With DFT-LDA, we obtain for Zn5HgTe6 in P3m1 a crystal density of 6.455 g/cm^3, an average nearest-neighbor distance ⟨dNN⟩ of 2.600 Å, a unit-cell parameter a of 4.276 Å, a cell parameter along the c axis of 21.01 Å and a mean bond length between the Zn site and its 4 nearest neighbours of 2.601 Å. With HSE06@PBE, we obtain for tetragonal KAg2PS4 in I-42m, no. 121 a calculated VBM–CBM gap of 2.37 eV. Experiment gives it an optical gap of 2.92 eV (at an unstated temperature, from a Tauc plot). With MACE-MPA-0+D3(BJ) (machine-learned potential), we obtain for InSbSe2Te in R3m (-1% biaxial strain in the (0001) plane) (remark: without LO-TO splitting) a highest phonon wavenumber at q = 0 (without LO–TO splitting) of 202 cm-1. Calculations on InAl2P2Sb in P3m1 with PW91 yield a hole effective mass (harmonic mean over directions) of 0.224 m_e. Calculations on monoclinic Si5C3 in Pm, no. 6 (uniaxial [100] strain of +2%, laterally clamped) with GFN1-xTB (tight binding) yield a density of states within about 0.2 eV of the Fermi energy of 0.124 states/eV per atom, an elastic strain energy of 4.645 meV per atom and a stress along the uniaxial loading direction (positive for tension) of 5.291 GPa. Calculations on Ge3C in P-6m2 with r²SCAN yield a formation energy of 0.59 eV/atom. Calculations on orthorhombic CsO in Immm, no. 71 with GGA-PBEsol yield a hole effective mass (harmonic mean over directions) of 1.509 m_e. With vdW-DF-cx, we obtain for trigonal WTiS2Se2 in P3m1, no. 156 (under 1.5 GPa) a mean atomic volume of 18.8 Å^3/atom. Calculations on tetragonal Si2GeSn in P-4m2, no. 115 (biaxially strained by +2% in the (001) plane) with MS2 yield a mean atomic volume of 24.7 Å^3/atom. Calculations on monoclinic GeSi3C6 in Cm, no. 8 (biaxially strained by +1.2% in the (010) plane) with CHGNet 0.3.0 (machine-learned potential) (remark: doubtful: it relaxed to a cell whose proportions differ from the given one's by over 8%) yield a mean atomic volume of 9.8 Å^3/atom. Calculations on B2 RuAl (under uniaxial strain of -1.2% in the [110] direction) with r²SCAN yield a calculated VBM–CBM gap of 0.00 eV. Measurements on unstrained RuAl (Pm-3m) find a band gap of 0 eV (metallic, no gap). With GGA-PBE, we obtain for tetragonal KTi2TaO6 in P4mm, no. 99 (remark: not the ground state) a unit-cell parameter a of 3.822 Å, a cell parameter along the c axis of 9.800 Å, a crystal density of 4.775 g/cm^3, an average nearest-neighbor distance ⟨dNN⟩ of 1.991 Å, a minimum first-shell distance around K of 2.828 Å and a first-shell K bond distance (max.) of 2.885 Å. With HSE06@PBE, we obtain for Y2Si2O7 in P21/m a calculated VBM–CBM gap of 7.07 eV. Calculations on PbRuO3 in Pm-3m with HSE yield a maximum site-projected spin moment of 1.113 μB. With BLYP, we obtain for TiSiO4 in F-43m a Poisson's ratio νH in the Hill approximation of 0.389, a longitudinal sound velocity vl (polycrystalline) of 8.786 km/s, a polycrystalline shear wave velocity of 3.739 km/s and a Debye characteristic temperature from elastic data of 452.8 K. With SCAN, we obtain for MnPd in C2/m (at 12 GPa) a magnetic moment per atom of 0.00 μB per atom.